Computed values

r2SCAN run on titanite-type CaGe2O5 [No. 15], under biaxial strain of -2% in the (001) plane finished: atomic volume = 11.1 Å3/atom [experiment: unstrained CaGe2O5 (P1): volume = 11.28 Å³/atom (diffraction)]
HSE06 run on In5N4P [No. 160], under 20 GPa pressure finished: atomic volume = 15.2 Å3/atom
SevenNet-l3i5 (machine-learned potential) run on AgPdZr4 [No. 65] finished: atomic volume = 21.1 Å3/atom
rVV10 run on Sb2SnSe5 [No. 1], under biaxial strain of -1.6% in the (001) plane finished: atomic volume = 32.7 Å3/atom